We ran PBEsol+DMFT on L12 TiCo3 (-0.75% uniaxial strain parallel to [111]) and found that its largest paramagnetic-state d-shell local moment at long times is 0.304 μ_B, its highest instantaneous on-site magnetic moment of the d electrons is 1.616 μ_B and its mass enhancement factor is 1.595. When FeCuAs2O6 in R3, rhombohedral is calculated with GGA-PBEsol, the enthalpy of formation is -1.02 eV/atom. When potassium silver mercury sulfide (KAgHgS2) in C2/m, monoclinic (+1.5% (010) biaxial strain) is calculated with GGA-PBEsol, the electron effective mass is 0.16 m_e. When Pd in Fm-3m, cubic is calculated with r²SCAN, the compression modulus is 185 GPa. As measured, Pd (Fm-3m) has a bulk modulus of 193 GPa (fcc, 298 K, from elastic constants). When barium niobium oxide (BaNb2O6) in Pmma, orthorhombic is calculated with r²SCAN (remark: doubtful: the result may have an error that comes from the set-up or the analysis), the electron effective mass is 0.65 m_e. We ran GGA-PBEsol on Ge4Si3C in R3m, rhombohedral (+1.5% (11-20) biaxial strain) and found that its DOS within ~0.2 eV of EF is 0.063 states/eV per atom, its strain energy per atom is 5.035 meV/atom and its mean in-plane stress (negative in compression) is 2.858 GPa. We ran MACE-MPA-0 (machine-learned potential) on Heusler-type Mn3Si (+1% (001) biaxial strain) and found that its strain energy per atom is 1.419 meV/atom and its mean in-plane stress (negative in compression) is 2.082 GPa. We ran MACE-MPA-0 (machine-learned potential) on FeB4 in Pnnm (+2% uniaxial strain along [010]) and found that its V/N is 7.1 Å³ per atom. Measurements on unstrained FeB4 (Pnnm) find a volume of 7.28 Å³/atom (diffraction).